Calculated properties

AM05 run on kagome metal CsTi₃Bi₅ finished: V/N = 31.1 Å³/atom
PBEsol run on NaCl-type sodium iodide finished: V/N = 33.0 Å³/atom; vs measured: volume = 33.90 Å³/atom (diffraction)
RPBE run on Tl4PbTe3 (I4/mcm) finished: V/N = 36.5 Å³/atom; vs measured: volume = 31.96 Å³/atom (diffraction)
r2SCAN run on Ru3 Sn7 (#229) finished: V/N = 20.8 Å³/atom; vs measured: volume = 20.46 Å³/atom (293 K, diffraction)
BLYP run on senarmontite (antimony sesquioxide) finished: V/N = 22.7 Å³/atom; vs measured: volume = 17.17 Å³/atom (diffraction)
r²SCANh run on D022 VNi3 (I4/mmm) finished: V/N = 10.7 Å³/atom; vs measured: volume = 11.31 Å³/atom (diffraction)
MACE-MPA-0 (a learned potential that was trained on PBE), at its own relaxed structure and not DFT's run on olivine-type beryllium aluminium oxide finished: V/N = 8.4 Å³/atom; vs measured: volume = 8.16 Å³/atom (diffraction)
LAK run on hexagonal dipraseodymium trioxide finished: V/N = 16.4 Å³/atom; vs measured: Pr2O3 (P321): volume = 15.40 Å³/atom (diffraction)
r²SCAN+D4 run on rock-salt lanthanum monotelluride finished: V/N = 33.9 Å³/atom; vs measured: volume = 33.32 Å³/atom (diffraction)
LAK run on Nb2 O15 Pb2 Se4 (#15) finished: V/N = 16.1 Å³/atom; vs measured: volume = 15.45 Å³/atom (293 K, diffraction)
optB88-vdW run on As1 Nb2 Rb3 Se11 (#9) finished: V/N = 29.4 Å³/atom; vs measured: volume = 29.12 Å³/atom (diffraction)
HSEsol run on monoclinic zinc diarsenide finished: V/N = 22.9 Å³/atom; vs measured: volume = 23.29 Å³/atom (diffraction)
PBE+D3 run on B27 iron monoboride finished: V/N = 7.8 Å³/atom; vs measured: volume = 8.23 Å³/atom (300 K, diffraction)
PET-MAD (a learned potential that was trained on r²SCAN), at its own relaxed structure and not DFT's run on Heusler Pd2HfAl (Fm-3m) finished: V/N = 16.2 Å³/atom
revTPSS run on Ba2 Bi1 In1 Se5 (#36) finished: V/N = 30.5 Å³/atom; vs measured: volume = 30.29 Å³/atom (293 K, diffraction)
RPBE run on U3Si (I4/mcm) finished: V/N = 19.6 Å³/atom; vs measured: volume = 19.77 Å³/atom (diffraction)
r²SCAN0 run on A15 Ti₃Ir finished: V/N = 15.5 Å³/atom; vs measured: volume = 15.64 Å³/atom (diffraction)
AM05 run on α-germanium(II) selenide (#62) finished: V/N = 22.4 Å³/atom; vs measured: volume = 22.91 Å³/atom (diffraction)
revPBE run on orthorhombic VIr finished: V/N = 14.0 Å³/atom; vs measured: volume = 13.67 Å³/atom (diffraction)
vdW-DF2 run on zinc(II) bromide (#142) finished: V/N = 32.1 Å³/atom; vs measured: volume = 29.42 Å³/atom (diffraction)
r²SCAN+D3 run on Ba2 O7 Si2 Zn1 (#15) finished: V/N = 14.7 Å³/atom; vs measured: volume = 14.81 Å³/atom (293 K, diffraction)
rVV10 run on CsCl-type ScAg finished: V/N = 20.4 Å³/atom; vs measured: volume = 19.86 Å³/atom (diffraction)
r²SCANh run on chalcopyrite LiGaTe2 (I-42d) finished: V/N = 29.9 Å³/atom
BEEF-vdW run on zirconium(III) chloride (#193) finished: V/N = 29.4 Å³/atom; vs measured: ZrCl3 (C2/m): volume = 40.84 Å³/atom (diffraction)